| crystal | symmetry | case | method | remark | result | measured |
|---|---|---|---|---|---|---|
| alpha-V2O5 | Pmmn, #59 | shear strain of +0.75% between the [010] and [001] directions | revPBE0 | - | computed direct gap Eg,dir 4.351 eV | unstrained V2O5 (Pmmn): smallest direct gap = 2.3 eV (powder, diffuse reflectance) |
| tetragonal Ti2MnPt2CuSn2 | P-4m2, #115 | - | GGA-PBEsol | - | density of states within about 0.2 eV of the Fermi energy 0.624 states/eV per atom; spin polarization near EF -26.14 %; VRH shear modulus G 47.34 GPa; modulus of elasticity (Hill average) 128.1 GPa; C11 207.7 GPa; C12 106.3 GPa | - |
| Pb2GeSiP4 | I-4 | - | SevenNet-l3i5 (machine-learned potential) | doubtful: it relaxed to a cell whose proportions differ from the given one's by over 8% | formation energy from the elements 0.00 eV per atom | - |
| rhombohedral SrMgSSe | R3m, #160 | - | MACE-MPA-0 (machine-learned potential) | - | bulk modulus K 53 GPa | - |
| monoclinic Si2CO6 | C2, #5 | +0.5% biaxial strain parallel to (001) | HSE06 hybrid DFT | - | computed direct gap Eg,dir 8.296 eV | - |
| monoclinic C4H5N2O3P | P21/c, #14 | - | M05-2X | - | computed direct gap Eg,dir 7.282 eV | - |
| monoclinic Sr2Fe2BiSbN | Cm, #8 | using the Sr2Fe2BiAsN cell parameters | GGA-PBEsol | - | density of states within about 0.2 eV of the Fermi energy 0.613 states/eV per atom; maximum spin magnetic moment on a single atom 1.322 μ_B | - |
| monoclinic SnMoS2Se2 | Pm, #6 | - | HSE06 hybrid DFT | - | density of states within about 0.2 eV of the Fermi energy 0.169 states/eV per atom | - |
| orthorhombic Pd5Zn3 | Cmmm, #65 | - | r2SCAN meta-GGA | - | density of states within about 0.2 eV of the Fermi energy 0.311 states/eV per atom | - |
| rhombohedral B5P2AsSb2 | R3m, #160 | - | GAM | - | computed Eg 0.44 eV | - |
| tetragonal CdBeZn2S4 | I-42m, #121 | - | r2SCAN meta-GGA | - | formation energy from the elements -0.98 eV per atom | - |
| orthorhombic Ti6Cr5Al | Immm, #71 | - | GGA-PBEsol | - | density of states within about 0.4 eV of the Fermi energy 1.382 states/eV per atom; spin polarization near EF -16.50 %; maximum spin magnetic moment on a single atom 0.830 μ_B | - |
| rhombohedral LaFI2 | R3m, #160 | - | vdW-DF-cx | - | bulk modulus K 26 GPa | - |
| SiSe2 | Ibam | +1.5% uniaxial strain along [100] | HSE06+D3 | - | computed Eg 2.96 eV | unstrained SiSe2 (phase not stated): band gap = 2.4 eV |
| tetragonal La2Y2O4I3Br | I4mm, #107 | - | r²SCAN+D3(BJ) | - | mean atomic volume 24.4 Å³ per atom | - |
| C8H10 | Pbca | - | rVV10 | - | wavenumber of the lowest-lying optical phonon at the Brillouin zone centre (negative if imaginary) 15.07 cm-1 | - |